monoclinic ordered Mg₀.₅Zn₀.₅SnP₂O₈ (No. 12) was studied in HSE06, where its computed VBM–CBM gap equals 4.8 eV. Within MACE-MPA-0+D3(BJ) (machine-learned potential), trigonal YGaN₂ (No. 164) is found to have an E_form of -0.9 eV atom⁻¹. orthorhombic PtCo₃Fe₃Mn (No. 25) (ε_biax = +2.4% in the (010) plane) was studied in r2SCAN, where its volume per atom equals 13 A^3/atom. Cu2Au6In (Immm) was studied in SOGGA11 (remark: doubtful: it relaxed to a cell whose proportions differ from the given one's by over 8%), where its E_form equals -0.1 eV atom⁻¹. orthorhombic Mn₆CrTi₅ (No. 71) (+3% strain applied along the [010] axis) was studied in LDA (VWN), where its N(E) within ~0.4 eV of EF equals 0.991 states/eV per atom. tetragonal Pt₂PdFe₂Mn (No. 99) (fixed MnFe₂PdNi₂ cell) was studied in r2SCAN, where its mean distance to the closest neighbouring atom equals 2.562 Å and its average Pt-site bond length (12 nearest neighbors) equals 2.606 Å. Within r2SCAN, rhombohedral In₅NAs₂Sb₂ (No. 160) is found to have a volume per atom of 28 A^3/atom. NbCu8 (I4/mmm) (on the lattice of NbRh8) was studied in PBEsol, where its computed VBM–CBM gap equals 0.0 eV. Within HSE03, Co2Ag2Cu (I4mm) is found to have a N(E) within ~0.2 eV of EF of 0.256 states/eV per atom, a spin polarization P close to the Fermi level of -16.20 % and a largest single-site spin moment (m_max) of 2.111 μ_B. In the lab, Ni4YB (P6/mmm) at ambient pressure shows a band gap of 0 eV (a metal, no gap). hexagonal Ni₄YB (No. 191) (under 7.5 GPa) was studied in r²SCAN+rVV10, where its computed VBM–CBM gap equals 0.0 eV. orthorhombic Ni₄PdCoPt₂Si₄ (No. 38) (ε_biax = -0.5% in the (001) plane) was studied in PET-OMat-S (machine-learned potential), where its volume per atom equals 12 A^3/atom. cubic SnFeMnV (No. 216) was studied in MS-PBEl, where its volume per atom equals 13 A^3/atom. Within HSE06, tetragonal AlGa₄CuTe₈ (No. 111) (-1.5% strain applied along the [001] axis) is found to have an a of 5.965 Å, a lattice constant c of 11.86 Å, a ρ of 5.469 g cm⁻³, a mean distance to the closest neighbouring atom of 2.610 Å, a shortest center-to-vertex distance in the Al coordination polyhedron of 2.631 Å and a largest Al–ligand distance in the first coordination shell of 2.631 Å. In the lab, unstrained CrTiP (P-62m) shows a volume of 12.96 Å³/atom (diffraction). hexagonal CrTiP (No. 189) (ε_biax = +1.6% in the (0001) plane) was studied in r2SCAN, where its volume per atom equals 13 A^3/atom. Within r2SCAN, tetragonal GaRu₂W (No. 123) is found to have an E_form of -0.2 eV atom⁻¹. Within vdW-DF2, hexagonal ordered Hf₀.₅Zr₀.₅N (No. 187) (P6̄m2 symmetry prior to optimization) (remark: doubtful) is found to have a mean carrier speed at the Fermi energy of 4.579 10⁵ m/s. Cs2ZnGeSe4 (P4/nbm) was studied in B3LYP, where its computed VBM–CBM gap equals 2.6 eV. B2 AlRu was studied in r2SCAN, where its N(E) within ~0.2 eV of EF equals 0.750 states/eV per atom and its mean carrier speed at the Fermi energy equals 5.863 10⁵ m/s. Within r²SCAN+D3(BJ), hexagonal ordered InSe₀.₅S₀.₅ (No. 187) is found to have a volume per atom of 28 A^3/atom. Within HSE06, MgAuSb (F-43m) is found to have a volume per atom of 23 A^3/atom. Within PET-OMAD-S (machine-learned potential), hexagonal SnPt₂Y (No. 194) (+1.5% strain applied along the [11̄00] axis) is found to have a volume per atom of 20 A^3/atom. V5Mo4 (P-3m1) was studied in r2SCAN, where its volume per atom equals 14 A^3/atom. Within rVV10, triclinic C₆H₁₂P₂O₈ (No. 2) is found to have a lowest optical phonon frequency at Γ (imaginary shown as negative) of 56.00 cm-1. Within r2SCAN, OsTeSe (P2/m) is found to have an E_form of -0.1 eV atom⁻¹. Within PET-OMat-S (machine-learned potential), tetragonal MoCo₄Ta₅ (No. 123) is found to have a volume per atom of 15 A^3/atom. As measured, Ni3Nb (Pmmn) has a formation enthalpy of -130 kJ/mol (give or take 0.049, by calorimetry). Within PBEsol, rhombohedral Ni₃Nb (No. 166) is found to have an E_form of -0.3 eV atom⁻¹. orthorhombic SiSe₂ (No. 20) was studied in AM05 (remark: doubtful), where its hole eff. mass (directional harmonic avg.) equals 2.490 m0. La4Cu4O4SSe3 (P4mm) (+0.8% uniaxial strain along [110]) was studied in evGW0@PBEsol, where its computed Eg (direct) equals 2.687 eV. triclinic Ga₃In₃P₂Sb₃As (No. 1) was studied in optB88-vdW, where its computed VBM–CBM gap equals 0.0 eV. tetragonal Ru₃WNbV (No. 99) (fixed TaNbWRu₃ cell) was studied in TM, where its computed VBM–CBM gap equals 0.0 eV. Within mBEEF, CeIrAl4Si2 (P4/mmm) (remark: doubtful) is found to have a volume per atom of 18 A^3/atom. In the lab, unstrained Au9In4 (Al4Cu9 type, P-43m) shows a density of 15.6 g/cm³. Within r2SCAN, Au9In4 (P-43m) (+1.5% biaxial strain in the (001) plane) is found to have a ρ of 14.89 g cm⁻³, a mean distance to the closest neighbouring atom of 2.821 Å, a shortest center-to-vertex distance in the In coordination polyhedron of 2.800 Å, a largest In–ligand distance in the first coordination shell of 3.217 Å and an ε⊥ (normal to the (001) plane) of -1.703 %.